Computed values

Task: estimate the r²SCAN+rVV10 result for SnGeS2 (Pmn21).
Answer: ρ 4.67 g/cc, decomposition energy (negative if stable) 24 meV per atom and atomisation energy per atom 3.81 eV atom⁻¹

Q: What does DFT (r2SCAN) give for MnInGaO4 (R3m, #160)?
A: The ρ is 6.00 g/cc, the decomposition energy (negative if stable) is 22 meV per atom and the atomisation energy per atom is 4.78 eV atom⁻¹.

In experiments on OsSe2 (Pa-3), the cohesive energy is 4.42 eV per atom (heats of formation).
Q: What does r²SCAN+rVV10 give for OsSe2 (Pnnm, #58)?
A: The ρ is 10.49 g/cc, the decomposition energy (negative if stable) is 16 meV per atom and the atomisation energy per atom is 4.94 eV atom⁻¹.

Q: What does r²SCAN+rVV10 give for Cd2Ru(CN)6 (P-31m, #162)?
A: The volume is 15.2 A^3/atom.

Q: What does r²SCAN+rVV10 give for Ca2ReO5(CN) (P1)?
A: The heat of formation is -1.92 eV atom⁻¹.

Q: What does r²SCAN+rVV10 give for OsSb2 (Pnnm, #58)?
A: The ν (strongest Raman line) is 183 1/cm, the absolute Raman efficiency of the dominant line at wavenumbers greater than 50 cm⁻¹ is 3906.7 10⁻⁹ per cm and steradian, the total Raman efficiency S_tot for shifts above 50 cm⁻¹ without LO lines is 6819.2 10⁻⁹ per cm and steradian, the Raman peak area ratio A_strongest/A_total for non-LO modes above 50 cm⁻¹ is 57 % and the maximum zone-center phonon frequency without the nonanalytic correction is 235 1/cm.

Q: What does DD-r²SCANH with spin-orbit coupling give for Cs2Nb2OSe5 (P2_1, #4)?
A: The calculated VBM–CBM gap is 2.02 eV.

Task: estimate the phonons alone in r²SCAN, at 300 K result for Mg3Au2Bi (P4/mmm, #123).
Answer: mean free path of conduction electrons at room temperature with the r2SCAN meta-GGA 8.7 nm

Q: What does r²SCAN+U give for Li2MnBr4 (Cmmm, #65)?
A: The largest site-resolved magnetic moment is 4.57 Bohr magnetons, the saturation magnetisation μ_0M_s is 0.00 T and the energy by which FM order is favored over the best competing order is -1 meV per magnetic atom.

Q: What does DFT (r2SCAN) give for Sc2Se3 (P-31m)?
A: The optical dielectric constant is 8.93, the frequency of the lowest-lying optical mode is 85 1/cm, the maximum zone-center phonon frequency with LO-TO splitting is 347 1/cm, the largest principal refractive index is 2.99 and the max. principal BEC of Sc is 7.34 e.

Q: What does linear response in PBEsol give for YTh3C3O (Pm-3m, #221)?
A: The λ is 0.69.

In the lab, AlWO4 (C2/m) shows a volume of 9.78 Å³/atom (diffraction).
Task: estimate the r²SCAN+D4 result for AlWO4 (C2/m, #12).
Answer: volume 9.8 A^3/atom

Task: estimate the hybrid DFT (HSE06) result for RaSn2P2 (P4_2mc, #105).
Answer: calculated minimum direct band gap 1.71 eV

Q: What does r²SCAN, for the best-conducting or the mean polarisation give for Th7Ru3 (P63mc)?
A: The lowest plasmon energy for the electric field along the most conductive direction or averaged over directions is 13.03 eV.

Q: What does r²SCAN+rVV10 with independent particles and HSE06's gap, where absorption reaches 1 per μm give for LaOBr2 (C2/m, #12) (remark: by direct transitions alone, 0.14 eV above the indirect gap)?
A: The threshold energy hν for an absorption coefficient of 1 per micron is 3.29 eV.

Task: estimate the r²SCAN, harmonic result for Pb2Nd2O7 (Fd-3m, #227) (element: Nd).
Answer: single-axis r.m.s. atomic displacement √⟨u²⟩ of Nd at T = 298 K (r2SCAN meta-GGA) 0.072 Å